First-principles data

Y$_3$Ru$_4$Sb (C2/m); WC; density of states within about 0.4 eV of the Fermi level 0.626 states/eV per atom
MgCu$_3$Ga$_2$ (P6$_3$/mmc), (10$\bar{1}$0) face, 7.2 Å thick film; HSE06 (remark: doubtful); density of states within about 0.2 eV of the Fermi level 0.337 states/eV per atom
antifluorite magnesium silicide, (3 1 1) face, 17.2 Å thick film; LDA; work function 3.93 eV
HfRh4Ga3 (P4/mmm), Zn substituting for Ga (site 2 of 3), 1 in 12; r²SCAN; lattice constant a 4.201 Å; lattice constant c 6.517 Å; mean distance from the doped site to its 14 nearest neighbours 2.870 Å; change in volume per atom -0.223 %
MnGaSi (I4/mmm); r²SCAN; lattice constant a 2.941 Å; lattice constant c 18.32 Å
WSn$_3$S$_4$Se$_4$ (R3m), Cl-on-S substitution (next to 3 Sn), substitution level 1/8; rev-vdW-DF2; substitution energy -1.44 eV
A15 Mo$_3$Ge; PBEsol; density of states within about 0.4 eV of the Fermi level 0.500 states/eV per atom
M-yttrium tantalate (C2/c), Pd-on-Ta substitution, substitution level 1/4; HSE06; calculated widest gap near the Fermi level 1.655 eV; calculated gap between filled and empty levels 1.163 eV; net spin moment of the cell 1 μB; largest spin moment on one atom 0.298 μB; vs lab value: undoped YTaO4 (C2/c): band gap 5.0 eV (transmittance)
CdSnZn$_2$Te$_4$ (I$\bar{4}$), (1 0 0) face, 9.8 Å thick film; HISS+SOC; calculated smallest direct gap 1.430 eV
MgScHf, (100)-cut slab, roughly 8 Å in thickness, outermost Mg sites occupied by Zn; HSE12+SOC; calculated band gap 0.00 eV
Hf$_3$AlN$_2$ (P6$_3$/mmc), neutral Hf antisite on the Al site, 48-atom host supercell; r2SCAN+D3(BJ)-ATM; density of states within about 0.4 eV of the Fermi level 0.294 states/eV per atom
TaSe$_4$ (P4/mcc), (1 1 0) face, 8.3 Å thick film; PBEsol; surface energy 0.18 J/m²
Ta$_2$PdC (R$\bar{3}$m); r²SCAN; lattice constant a 3.081 Å; lattice constant c 20.70 Å
Ti$_2$V$_3$Al (Amm2); PBEsol; bulk modulus 145 GPa
ordered MgBr$_{0.5}$I$_{1.5}$ (Pm); r2SCAN+rVV10; calculated band gap 4.16 eV
Ga$_8$P$_2$As$_4$BiSb (I$\bar{4}$2m); GW (G0W0 from r2SCAN); calculated band gap 0.98 eV
BaZnSi (P6$_3$/mmc); r²SCAN; density of states within about 0.4 eV of the Fermi level 0.309 states/eV per atom
BaPd$_6$Si$_4$ (P$\bar{6}$m2), neutral Pd-site vacancy (11-fold site), 33-atom host supercell; optB88-vdW; density of states within about 0.4 eV of the Fermi level 0.416 states/eV per atom
CuAs$_3$O$_8$ (C2/m), Ge-on-As substitution (6-fold site), substitution level 1/12; r²SCAN; lattice constant a 8.033 Å; lattice constant b 5.294 Å; lattice constant c 7.107 Å; mean distance from the doped site to its 6 nearest neighbours 1.884 Å; change in volume per atom -5.041 %
Nb$_3$Si$_2$ (P4/mbm), Pt-on-Si substitution, substitution level 1/12; r²SCAN; lattice constant a 6.756 Å; lattice constant c 3.512 Å; mean distance from the doped site to its 9 nearest neighbours 2.691 Å; change in volume per atom 0.927 %
MnFeAlB$_2$ (C2/m); MVS; density of states within about 0.4 eV of the Fermi level 0.472 states/eV per atom; spin polarisation near the Fermi level -26.74 %; largest spin moment on one atom 2.219 μB
wolframite-type magnesium tungstate (P2/c), In-on-Mg substitution, substitution level 1/4; r²SCAN; lattice constant a 4.739 Å; lattice constant b 5.707 Å; lattice constant c 4.993 Å; mean distance from the doped site to its 6 nearest neighbours 2.164 Å; change in volume per atom 2.934 %
barium metatantalate (P$\bar{3}$1m), (11$\bar{2}$0) face, 5.3 Å thick film; HSE06; calculated band gap 5.88 eV; vs lab value: bulk BaTa2O6 (orthorhombic): band gap 4.1 eV
LiMgInO$_3$ (Imm2), (0 1 0) face, 8.6 Å thick film; PBEsol; ionization energy 5.47 eV